DFT results

orthorhombic tin silicide SnSi7 (Cmm2), neutral silicon vacancy (VSi) (site 2 of 5), 24-atom simulation cell | GGA-PBEsol | theoretical HOMO-LUMO gap: 0.000 eV
trigonal indium gallium phosphide InGaP2(11-20) surface (P3m1), 4.0 Å thick | HSE06@PBE | theoretical direct band gap: 2.639 eV; vs experimental value: bulk InGaP2 (alloy, F-43m): band gap 1.9 eV (295 K)
monoclinic BaSeO3 (barium selenite) (P2_1/m) | GGA-PBE | mean atomic volume: 18.8 A^3/atom
monoclinic GeSi3C3Sn (Pm) | GGA-PBE | mean atomic volume: 14.3 A^3/atom
orthorhombic indium monosulfide | GGA-PBEsol | mean atomic volume: 22.9 A^3/atom; vs experimental value: volume 23.29 Å³/atom (diffraction)
rhombohedral boron nitride, two-dimensional crystal, number of layers: 3 | LDA | theoretical direct band gap: 4.258 eV; vs experimental value: BN (hexagonal (h-BN), P63/mmc): smallest direct gap 6.4 eV (film, 300 K, photocurrent spectroscopy)
thenardite (Na2SO4) (Fddd), neutral Na vacancy, 42-atom cell, from the pure elements | r2SCAN+D4 | defect formation enthalpy ΔHf: 5.26 eV
rhombohedral cadmium zinc selenide CdZnSe2 (R3m) | LDA | theoretical VBM–CBM gap: 0.59 eV; vs experimental value: CdZnSe2 (alloy, F-43m): band gap 2.1 eV (experimental value quoted from Adachi's 2009 compilation)